Simulation summary

Compound	Symmetry	Case	Functional	Remark	Result	measured
rocksalt ScSe	Fm-3m	-4.5% biaxial strain in the (111) plane	TASK	-	density of states N(E) averaged over approximately EF ± 0.2 eV 0.522 states/eV per atom; average Fermi velocity 6.902 10⁵ m/s	-
α-Bi	-	+2% biaxial strain in the (10-10) plane, other dimensions held	TASK	-	density of states N(E) averaged over approximately EF ± 0.2 eV 0.041 states/eV per atom	-
hexagonal CdSiN2	P-6m2	on the lattice of ZnSiN2	r2SCAN+D3(BJ)	-	density of states N(E) averaged over approximately EF ± 0.2 eV 0.337 states/eV per atom; average Fermi velocity 5.809 10⁵ m/s	-
rhombohedral In4GaP4Bi	R3m	-2% biaxial strain in the (0001) plane	PBEsol	-	density of states N(E) averaged over approximately EF ± 0.2 eV 0.175 states/eV per atom; E_strain 6.877 meV atom⁻¹; average of the two in-plane principal stresses (tension taken as positive) -2.196 GPa	-
monoclinic Sc3Au2Al4	C2/m	on the lattice of Sc3Au2Ga4	PBEsol	-	density of states N(E) averaged over approximately EF ± 0.2 eV 0.614 states/eV per atom	-
tetragonal Y2Mn3RuSi4	P-4m2	-	LDA	-	density of states N(E) averaged over approximately EF ± 0.2 eV 0.495 states/eV per atom; spin polarisation in the vicinity of the Fermi level -13.05 %; maximum local spin moment 2.194 Bohr magnetons	-
rhombohedral Au2AgIn2Sn	R3m	-	r2SCAN+D3(BJ)	-	density of states N(E) averaged over approximately EF ± 0.2 eV 0.344 states/eV per atom	-
rhombohedral Ni2RhAl4	R-3m	-	r2SCAN	-	density of states N(E) averaged over approximately EF ± 0.2 eV 0.221 states/eV per atom	-
W2IrPtNi2	P4mm	-	WC	doubtful	density of states N(E) averaged over approximately EF ± 0.2 eV 0.933 states/eV per atom	-
tetragonal In2AlSb3	I4/mmm	+1.5% uniaxial strain along [110]	HSE06	-	density of states N(E) averaged over approximately EF ± 0.2 eV 0.529 states/eV per atom	-
FeB-type TiSi	-	+1.2% shear strain between [001] and [100]	SCAN	-	density of states N(E) averaged over approximately EF ± 0.2 eV 0.278 states/eV per atom	-
HfCo2NiSi5	P3m1	+1.6% uniaxial strain along [0001], other dimensions held	r2SCAN	-	density of states N(E) averaged over approximately EF ± 0.2 eV 0.350 states/eV per atom; E_strain 2.710 meV atom⁻¹; axial stress under uniaxial loading (tensile positive) 4.050 GPa	-
orthorhombic Mn4FePd3	Pmmm	on the lattice of Mn4FeNi3	PBEsol	-	density of states N(E) averaged over approximately EF ± 0.2 eV 0.973 states/eV per atom; spin polarisation in the vicinity of the Fermi level 7.58 %; maximum local spin moment 3.489 Bohr magnetons	-
tetragonal Mo3Cr5	P4/mmm	-	PBEsol	-	density of states N(E) averaged over approximately EF ± 0.2 eV 0.677 states/eV per atom	-
rhombohedral Pt2Cu2Zn	R-3m	-	PBEsol	-	density of states N(E) averaged over approximately EF ± 0.2 eV 0.456 states/eV per atom; modulus of rigidity (Hill average) 70.49 GPa; Hill-averaged Young's modulus 189.2 GPa; elastic stiffness c11 347.5 GPa; elastic stiffness c12 148.7 GPa; elastic stiffness c13 126.0 GPa	-
hexagonal TaC	P-62m	-1% biaxial strain in the (10-10) plane	LAK	-	density of states N(E) averaged over approximately EF ± 0.2 eV 0.515 states/eV per atom	-
tetragonal CrFePt6	P4/mmm	-	PBEsol+SOC	-	density of states N(E) averaged over approximately EF ± 0.2 eV 1.225 states/eV per atom; maximum local spin moment 3.195 Bohr magnetons; max. abs. orbital moment on a single atom 0.137 Bohr magnetons	-
rhombohedral Bi3S4	R-3m	+1.6% biaxial strain in the (0001) plane	OFR2	-	density of states N(E) averaged over approximately EF ± 0.2 eV 0.337 states/eV per atom	-
cubic HfWMn4	F-43m	+4.5% uniaxial strain along [111]	PBEsol	doubtful: the average over energy may be far from the value at the Fermi level itself, and can even change the other way	density of states N(E) averaged over approximately EF ± 0.2 eV 1.619 states/eV per atom	-
monoclinic FeCo3B4	Pm	-	LDA	-	density of states N(E) averaged over approximately EF ± 0.2 eV 0.593 states/eV per atom; spin polarisation in the vicinity of the Fermi level -42.66 %; maximum local spin moment 0.721 Bohr magnetons	-
B11 TiCu	-	+0.75% shear strain between [110] and [001]	PBEsol	-	density of states N(E) averaged over approximately EF ± 0.2 eV 0.603 states/eV per atom; average Fermi velocity 3.895 10⁵ m/s; E_strain 0.235 meV atom⁻¹; shear component of the stress tensor 0.725 GPa	-
rhombohedral HfCoNiSi3	R3m	-	LDA	-	density of states N(E) averaged over approximately EF ± 0.2 eV 0.354 states/eV per atom	-
AuCd-type NbPt	-	+1.2% shear strain between [010] and [001]	PBEsol	-	density of states N(E) averaged over approximately EF ± 0.2 eV 0.836 states/eV per atom; average Fermi velocity 4.124 10⁵ m/s; E_strain 0.584 meV atom⁻¹; shear component of the stress tensor 0.970 GPa	-
tetragonal FeCo2Ga3	P4/mmm	-	PBEsol	-	density of states N(E) averaged over approximately EF ± 0.2 eV 0.639 states/eV per atom; spin polarisation in the vicinity of the Fermi level -24.61 %; maximum local spin moment 0.226 Bohr magnetons	-
Fe3Pt2Ni	C2/m	at 6 GPa	PBEsol	-	density of states N(E) averaged over approximately EF ± 0.2 eV 0.704 states/eV per atom; spin polarisation in the vicinity of the Fermi level -42.48 %; maximum local spin moment 2.775 Bohr magnetons	-
tetragonal Zr2FeIn	P4/mmm	-	HSE06	-	density of states N(E) averaged over approximately EF ± 0.2 eV 0.395 states/eV per atom; spin polarisation in the vicinity of the Fermi level 20.48 %; maximum local spin moment 2.129 Bohr magnetons	-
orthorhombic Hf2WC2N	Imm2	-	AM05	-	density of states N(E) averaged over approximately EF ± 0.2 eV 0.314 states/eV per atom	-
tetragonal WTi8	I4/mmm	on the lattice of WMo8	r2SCAN	-	density of states N(E) averaged over approximately EF ± 0.2 eV 1.761 states/eV per atom	-
orthorhombic VClBr3	Pmn21	at 1 GPa	rev-vdW-DF2	-	density of states N(E) averaged over approximately EF ± 0.2 eV 0.907 states/eV per atom; spin polarisation in the vicinity of the Fermi level 100 %; maximum local spin moment 1.005 Bohr magnetons	-
tetragonal Ag2CuAl2	I4/mmm	on the lattice of Ag2CuIn2	LAK	-	density of states N(E) averaged over approximately EF ± 0.2 eV 0.324 states/eV per atom	-
tetragonal Ti3Cu4	I4/mmm	-	SOGGA	-	density of states N(E) averaged over approximately EF ± 0.2 eV 0.542 states/eV per atom; spin polarisation in the vicinity of the Fermi level 2.74 %; maximum local spin moment 0.262 Bohr magnetons	ordered moment = 0.17 μB (single crystal, for Ti, 5 K, single-crystal neutron diffraction)
tetragonal CaMn2As2	P4/nmm	-	PBEsol	not the ground state; doubtful	density of states N(E) averaged over approximately EF ± 0.2 eV 0.764 states/eV per atom	-